TASK gives Cd4Zn4S7Se (P3m1) a computed band-gap energy of 2.26 eV.
OFR2 gives LaNbO4 (I41/amd, tetragonal) a computed band-gap energy of 4.23 eV. Measurements on LaNbO4 (monoclinic fergusonite, C2/c) find a band gap of 4.35 eV (powder, UV-vis diffuse reflectance).
DFT (PBEsol) predicts that Cl3MnNa (R-3, rhombohedral) ((11-20) biaxial strain, ε_∥ = +3%, ε_⊥ = 0) has a computed band-gap energy of 2.12 eV.
HISS predicts that Sc2In2AlN5 (C2/m) has a computed band-gap energy of 3.28 eV.
DD-r2SCANH predicts that γ-N5P3 (-1% strain applied along the [100] axis) has a computed band-gap energy of 4.82 eV. Experiment gives N5P3 (amorphous) an optical gap of 5.1 eV (film, approximate value).
HSE06 hybrid DFT predicts that Nb4Pt (C2/m) has a computed band-gap energy of 0.00 eV.
DFT (PBEsol) predicts that Al3As3Ga2Sb2 (Imm2, orthorhombic) has a computed band-gap energy of 0.66 eV.
r2SCAN meta-GGA predicts that stannite CdCu2GeTe4 has a computed band-gap energy of 0.15 eV.